Computed values

La2(CN2)3 (space group C2/m) by r2SCAN => crystal density 3.39 g/cc, cohesive energy per atom 6.28 eV per atom
UNiSb (space group F-43m) by PBE => enthalpy of formation -0.32 eV per atom
CuBS2 (space group I-42d) by r²SCANh => computed E_g 2.60 eV [lab value: optical gap = 3.61 eV (at an unstated temperature, by diffuse reflectance, on a powder)]
VMoF6 (space group Imma) by r²SCAN+U => largest local moment 1.76 μB, magnetization 0.38 T, E(lowest non-FM order) − E(FM) 1 meV per magnetic atom
Cu2Be7Te8 (space group Imm2) by r2SCAN => average volume per atom 22.4 Å^3/atom
Pb3FeAs8O24 (space group C2/m) by r²SCAN+U+rVV10 (remark: the magnetic order is undecided) => largest local moment 3.67 μB, magnetization 0.00 T, E(lowest non-FM order) − E(FM) -0.4 meV per magnetic atom
Ir2B3 (space group Cm), spin-restricted by r2SCAN => average volume per atom 10.3 Å^3/atom
LaSeI (space group P63/mmc) by HSEsol => average volume per atom 28.5 Å^3/atom